Simulation summary

| Formula | Symmetry | System | measured | Method | Mean atomic volume [Å^3/atom] |
|---|---|---|---|---|---|
| tetragonal ordered K0.75Na0.25MgSb | I4mm, no. 107 | - | - | PET-OMAD-S (machine-learned potential) | 30.2 |
| trigonal ordered Sc0.5In0.5N | P3m1, no. 156 | - | - | PET-OMat-S+D3(BJ) (machine-learned potential) | 14.9 |
| tetragonal BNO4 | I-4, no. 82 | - | - | rev-vdW-DF2 | 8.1 |
| cubic Bi | Im-3m, no. 229 | - | Bi (R-3m): volume = 34.99 Å³/atom (4 K, diffraction) | PET-OMat-S (machine-learned potential) | 32.5 |
| wurtzite ZnO | P63mc | +1.2% biaxial strain in the (0001) plane | unstrained ZnO (P63mc): volume = 11.80 Å³/atom (diffraction) | LDA | 11.6 |
| Nowotny–Juza LiZnN | - | - | volume = 9.67 Å³/atom (diffraction) | PBEsol | 9.5 |
| cubic TiCuIrAl | F-43m, no. 216 | - | - | PET-OMAD-S (machine-learned potential) | 13.7 |
| CsCl-type RuAl | - | -1% biaxial strain in the (001) plane | unstrained RuAl (Pm-3m): volume = 13.39 Å³/atom (diffraction) | PBE | 13.4 |